Calculated properties

PBE0@PBE gives GaAl3N4 (space group P-42m) (under -3% of biaxial strain in the (001) plane) a calculated maximum gap around the Fermi energy of 5.122 eV and a calculated HOMO-LUMO energy gap ΔEHL of 5.122 eV. When GaAl3N4 (alloy, P63mc) is measured, the band gap is 5.2 eV (film, doped, 295 K, photoluminescence).

r2SCAN+D3(BJ) gives In2AlAsSb2 (space group Imm2) a calculated band gap of 0.4 eV.

r2SCAN predicts that MnP-type IrSi(100) surface (space group Pnma) (11.1 Å film) (remark: doubtful: it includes the strain energy of another functional's geometry) has an E_surf of 2.8 J m⁻².

LDA gives Hf4Zr2AlGa (space group Pmm2) an average DOS within approximately ±0.4 eV of the Fermi level of 0.904 states/eV per atom and an enthalpy of mixing ΔH_mix from the Pmm2 end members Hf2ZrAl and Hf2ZrGa of 1.270 meV/atom.

rev-vdW-DF2 gives a neutral molybdenum-on-tungsten antisite defect in WMoS4 (space group P-3m1) (48-atom cell, from the pure elements) (remark: doubtful: it includes the strain energy of another functional's geometry) a formation enthalpy of -0.2 eV.

HSE06@PBE gives α-PbO2-type SnO2(001) surface (space group Pbcn) (5.2 Å film) a calculated band gap of 2.4 eV. Measurements on SnO2 (Pbcn) find a band gap of 3.74 eV (film, optical transmission).

rev-vdW-DF2 predicts that W2TiMoSe8 (space group Pmm2) has a calculated band gap of 0.0 eV.

PET-OMat-S+D3(BJ) (machine-learned potential) gives a neutral N vacancy (site 6 of 6) in Ga5AlN6 (space group Cm) (24-atom cell, from the pure elements) a formation enthalpy of 3.1 eV.

PET-MAD-S 1.6+D3(BJ) (machine-learned potential) gives BiSbN2F2 (space group C2/c) a V/N of 15 Å³ per atom.

r2SCAN gives the (11-20) surface of Mg2SSe (space group R3m) (8.3 Å film) an ionization energy of 6.5 eV.

HSE06@PBE predicts that a freestanding sheet of WSeTe (space group P-3m1) (1 layer) (remark: doubtful) has a CBM depth below vacuum of 3.6 eV.

PBEsol gives Hg2PbSn (space group Cmmm) (remark: doubtful: the cell and its end members may not have kept one structure) an enthalpy of mixing ΔH_mix from the C2/m end members Pb3Sn and Hg3Sn of 3.098 meV/atom.

LDA predicts that a sheet of HfSe2 (space group P63/mmc) (1 layer) has a calculated band gap of 0.7 eV. In experiments on bulk HfSe2 (phase not stated), the band gap is 1.13 eV (single crystal, 298 K, indirect, E perpendicular to c, optical transmission).

PBE predicts that C substituting for N (next to 3 V) in Ga3V3N8 (space group P-6) (1 in 16) (remark: doubtful) has an average DOS within approximately ±0.4 eV of the Fermi level of 0.125 states/eV per atom.

LDA gives MnZnTe2(001) surface (space group Pnnm) (4.2 Å film) (remark: doubtful) an average DOS within approximately ±0.4 eV of the Fermi level of 0.434 states/eV per atom.

GFN1-xTB (tight binding) gives a neutral missing carbon atom in Si5C (space group Imm2) (30-atom cell) (remark: doubtful: the average over energy may be far from the value at the Fermi level itself, and can even change the other way) an average DOS within approximately ±0.4 eV of the Fermi level of 0.166 states/eV per atom.